Calculations on HfW₃Si₃Ge [Pm] with PET-OMat-S (machine-learned potential) yield an enthalpy of formation of -0.09 eV atom⁻¹.
With PBE+D3, we obtain for Si3Ge8C [Pm] an enthalpy of formation of 0.22 eV atom⁻¹.
Calculations on TlGaSeTe [R3m] with PBE+D3(BJ) (remark: without LO-TO splitting) yield a highest-frequency Γ mode without LO–TO splitting of 229 cm-1.
Calculations on KCoO₂ [I4̄] ((001) plane strained biaxially by +1.5%, remaining dimensions unchanged) with DFT (PBE) yield a magnetization M of 0.00 μB/atom.
With DFT (PBEsol), we obtain for PtPdSe₂S₂ [P2₁/c] ((001) plane strained biaxially by +1.6%, remaining dimensions unchanged) an average nearest-neighbor distance of 2.294 angstrom, a shortest center-to-vertex distance in the Pd coordination polyhedron of 2.350 angstrom and a distance from palladium to the furthest atom in its first coordination sphere of 2.425 angstrom.
Calculations on HfGeO₄ [P4̄m2] with MACE-MPA-0+D3(BJ) (machine-learned potential) yield a mean atomic volume of 10.5 A^3/atom. When HfGeO4 (I41/a) is measured, the volume is 10.34 Å³/atom (diffraction).
Calculations on fcc Co (ε_biax = +2.4% in the (001) plane) with DFT (PBEsol) yield a DOS within ~0.2 eV of EF of 1.176 states/eV per atom, a mean magnitude of the group velocity on the Fermi surface of 3.664 10⁵ m/s, an electron spin polarization in an energy window around EF of -74.33 %, a largest local magnetic moment (spin contribution) of 1.642 Bohr magnetons, an E_strained − E_unstrained of 9.192 meV atom⁻¹ and a half-trace of the in-plane stress tensor (compression negative) of 5.537 GPa. In the lab, Co (cubic close-packed (fcc), nanocrystalline, Fm-3m) shows an ordered moment of 1.8 μB (film, 21.6 nm, for Co, 300 K, SQUID magnetometry).
Calculations on TaW₂CN₂ [P3m1] with DFT (PBEsol) yield a density of 15.68 g cm⁻³, an average nearest-neighbor distance of 2.177 angstrom, a cell parameter a of 2.901 angstrom, a length of lattice vector c of 8.556 angstrom and a mean Ta-site bond distance (CN = 6) of 2.245 angstrom.
With DFT (PBEsol), we obtain for ZrTeSe₅ [Amm2] a DOS within ~0.2 eV of EF of 0.451 states/eV per atom.
With DFT (PBEsol), we obtain for GeSi₂N₄ [Pm] a calculated energy gap of 3.66 eV.
With AM05, we obtain for NiAl₂ [P3̄m1] (ε_biax = +1.5% in the (0001) plane) (remark: doubtful) a mean magnitude of the group velocity on the Fermi surface of 5.774 10⁵ m/s.
With GW (G₀W₀@PBE), we obtain for BaPbSn₂O₆ [P4/mmm] a calculated energy gap of 2.36 eV.